Hf2CSi (No. 26) by DFT-r2SCAN → ΔEf -0.4 eV per atom
ordered Hf0.5Ti0.5SiGe (No. 3) by DFT-PBEsol → ΔEf -0.6 eV per atom
MgGeAs2 (I-42d) by SevenNet-0 (machine-learned potential) → ΔEf -0.3 eV per atom
NbAgLi2S4 (No. 111) by DFT-PBE → ΔEf -0.9 eV per atom
ZnGeHfSnO6 (No. 146) by DFT (LDA) → ΔEf -2.3 eV per atom
GaInNAs (No. 156) by DFT-PBEsol (remark: doubtful: it includes the strain energy of another functional's geometry) → ΔEf 0.1 eV per atom
Ga2InAl3As6 (No. 1) by PBE+D4 (remark: doubtful: it includes the strain energy of another functional's geometry) → ΔEf -0.3 eV per atom
TaSe2 (P63/mmc) by rVV10 (remark: doubtful: it includes the strain energy of another functional's geometry) → ΔEf -0.7 eV per atom
Pb3SnSe4, sheet by DFT-PBE (remark: doubtful: it includes the strain energy of another functional's geometry) → ΔEf -0.5 eV per atom
Bi3Y4Sb (No. 221) by DFT-PBE → ΔEf -1.0 eV per atom
W4Ag2YLaO16 (No. 5) by DFT-PBEsol → ΔEf -2.3 eV per atom
δ-tungsten mononitride (No. 187) by revPBE (remark: doubtful: it includes the strain energy of another functional's geometry) → ΔEf -0.1 eV per atom [lab value: formation enthalpy = -24.5 kJ/mol (δ, WC-type, 298 K)]
ordered Sc0.4In0.4Al0.2N (No. 12) by DFT-PBEsol → ΔEf -1.0 eV per atom
WTiNbVO8 (Pm) by DFT-PBE (remark: doubtful: it includes the strain energy of another functional's geometry) → ΔEf -2.4 eV per atom
ScGe (scandium monogermanide) (No. 63) by DFT-PBE → ΔEf -0.8 eV per atom
Te5Se (No. 5) by MACE-MPA-0+D3(BJ) (machine-learned potential) (remark: doubtful) → ΔEf 0.0 eV per atom
Al2CuCo (No. 123) by DFT-PBEsol → ΔEf -0.4 eV per atom
CsCl-type cesium bromide by DFT-PBEsol → ΔEf -1.9 eV per atom [lab value: formation enthalpy = -405.8 kJ/mol, or -2.103 eV/atom (298 K)]
ordered Ga0.5Al0.5Sb (No. 160) by DFT-PBE → ΔEf -0.2 eV per atom
ordered Hf0.75Zr0.25Te0.75S0.5Se0.75 (No. 8) by MACE-MPA-0 (machine-learned potential) (remark: doubtful: it includes the strain energy of another functional's geometry) → ΔEf -1.2 eV per atom
sodalite-type tetracalcium trialuminate by SevenNet-l3i5 (machine-learned potential) → ΔEf -3.0 eV per atom
kesterite CZTSe by MS2 (remark: doubtful: it includes the strain energy of another functional's geometry) → ΔEf -0.3 eV per atom [lab value: formation enthalpy = -392 kJ/mol (calorimetry of direct synthesis from the elements)]
corundum-type indium sulphide by DFT-PBEsol → ΔEf -0.6 eV per atom [lab value: In2S3 (SOL-A): formation enthalpy = -85 kcal/mol (298 K)]
AuCu3-type Pt3Pr by DFT-PBEsol → ΔEf -0.9 eV per atom
ordered In0.25Ga0.25Al0.5Sb (No. 115) by MACE-MPA-0+D3(BJ) (machine-learned potential) → ΔEf -0.1 eV per atom
Si2CGe (No. 156) by DFT-PBE (remark: doubtful: it includes the strain energy of another functional's geometry) → ΔEf 0.4 eV per atom
Mo2SSe3 (P2/m), sheet, 1 layer by LAK (remark: doubtful: it includes the strain energy of another functional's geometry) → ΔEf -0.7 eV per atom
BiSb3Te6 (No. 8) by rev-vdW-DF2 (remark: doubtful: it includes the strain energy of another functional's geometry) → ΔEf -0.1 eV per atom
AgInSe2 (P4/nmm) by DFT-r2SCAN (remark: doubtful: it includes the strain energy of another functional's geometry) → ΔEf -0.4 eV per atom [lab value: AgInSe2 (I-42d): formation enthalpy = -241.8 kJ/mol, or -0.6265 eV/atom]
ordered Al0.75In0.25P0.5As0.25Sb0.25 (No. 6) by revTPSS → ΔEf -0.3 eV per atom
Ge3N4 (germanium(IV) nitride) (No. 220) by DFT-PBE → ΔEf 0.1 eV per atom [lab value: Ge3N4 (phase not stated): formation enthalpy = -67 kJ/mol (298 K)]
epsilon-SnCu3 (No. 59) by DFT-PBE (remark: doubtful: it includes the strain energy of another functional's geometry) → ΔEf 0.0 eV per atom [lab value: formation enthalpy = -32.8 kJ/mol (orthorhombic Cu3Ti type)]